DFT results

AM05 gives D03 Fe$_3$Ga a bulk elastic modulus of 207 GPa. SCAN gives sulvanite Cu3NbS4 (P-43m) a unit-cell edge length a of 5.461 Å. As measured, Cu3NbS4 (P-43m) has a = 5.501 Å (powder XRD). HSE06+D3 gives hexagonal YAlO3 (P63/mmc) a calculated E$_g$^dir of 5.87 eV. rVV10 gives rock-salt AgCl (#225) a mean atomic volume of 21.9 A^3/atom. When it is measured, the volume is 21.33 Å³/atom (diffraction).